Calculated properties

r2SCAN+rVV10 gives ReSTe (P-6m2) a mean density of states in a window of roughly ±0.2 eV centred on EF of 0.844 states/eV per atom.
PET-OMat-S (machine-learned potential) predicts that Co2PSb (P-6m2) has a lowest ω_opt(Γ) (< 0 if imaginary) of 128.4 1/cm.
GGA-PBE gives TaGeC2 (P63mc) (remark: doubtful) a mean density of states in a window of roughly ±0.2 eV centred on EF of 0.344 states/eV per atom.
rigid-ion Morse (force field) gives SnGe2SiO8 (Cmm2) (remark: without LO-TO splitting) a highest phonon wavenumber at q = 0 (without LO–TO splitting) of 965 1/cm.
GGA-PBE gives Nb2WMo2 (I4/mmm) (-4.5% uniaxial strain along [100]) a cell length c of 16.39 angstrom, a calculated density of 11.43 g cm⁻³, a mean nearest-neighbour distance of 2.751 angstrom, a shortest Nb–X distance (X in the first shell) of 2.765 angstrom, a first-shell Nb bond distance (max.) of 3.382 angstrom and a mean ε_trans of 1.245 %.
GGA-PBE predicts that Mo3ReS4Se4 (Pm) (-1.2% biaxial strain in the (001) plane) has a mean density of states in a window of roughly ±0.4 eV centred on EF of 0.231 states/eV per atom.
GGA-PBE gives Hf2SnO6 (Immm) a calculated E_gap of 2.07 eV.
GGA-PBE gives Mg2ZnO3 (P-3m1) (-1% uniaxial strain along [0001]) a ΔE vs. the undeformed cell of 0.948 meV atom⁻¹ and a longitudinal stress in uniaxial tension (+) or compression (−) of -2.821 GPa.
r²SCAN gives Ba3ZrTi2O9 (Amm2) (+2% biaxial strain in the (001) plane) (remark: doubtful) a mh* (harmonic average over directions) of 1.502 m_e.
revPBE gives YSc3InN5 (Cmmm) (remark: doubtful) a mh* (harmonic average over directions) of 0.351 m_e.
HSE03 predicts that Nb4AsP3 (Cc) (Cc order with 38% unlike pairs) (remark: doubtful: the step to a band edge, which was taken from another method's bands, may not hold here) has a calculated E_gap of 0.00 eV.
GGA-PBEsol gives cesium iodide (Fm-3m) (+3% biaxial strain in the (001) plane) a ΔE vs. the undeformed cell of 7.023 meV atom⁻¹ and an average in-plane stress (tensile positive) of 0.635 GPa.
SevenNet-l3i5 (machine-learned potential) gives Mg2ZrTiO6 (P4/mmm) a bulk modulus B0 of 169 GPa.
rev-vdW-DF2 predicts that TaNbRu2 (P4/mmm) (-1.6% biaxial strain in the (001) plane) has a mean density of states in a window of roughly ±0.2 eV centred on EF of 0.824 states/eV per atom and an average vF of 4.249 10⁵ m/s.
r²SCAN predicts that LaYAl2O6 (R32) has a conduction-band effective mass of 1.51 m_e.
MACE-MPA-0 (machine-learned potential) gives Eu3Sb5O12 (I-43m) a mean atomic volume of 16.6 Å3/atom. Experiment gives it a volume of 16.80 Å³/atom (diffraction).
GGA-PBE predicts that ScBi2RuO6 (R3) has a formation energy from the elements of -1.62 eV/atom.
GGA-PBEsol predicts that Gd2TiAlO6 (Fm-3m) has a calculated E_gap of 0.00 eV.
optB88-vdW predicts that SnGeO4 (I41/a) (remark: doubtful) has a mh* (harmonic average over directions) of 0.573 m_e.
PBE+D3(BJ) predicts that Hf3ZrS8 (C2/m) (+1.6% uniaxial strain along [001], other dimensions held) has a ΔE vs. the undeformed cell of 2.230 meV atom⁻¹ and a longitudinal stress in uniaxial tension (+) or compression (−) of 2.211 GPa.
GGA-PBE gives Sn6S5Se (C2/m) a mean atomic volume of 25.3 Å3/atom.
LAK gives AlBNAs (R3m) a mean density of states in a window of roughly ±0.2 eV centred on EF of 0.141 states/eV per atom.
GGA-PBE gives an atomically thin sheet of vanadium diselenide a net spin moment of 0.21 μ_B/atom.
r²SCAN gives CsCrP2Se7 (C2) (at 2 GPa) a highest spin magnetic moment among all atomic sites of 2.797 Bohr magnetons.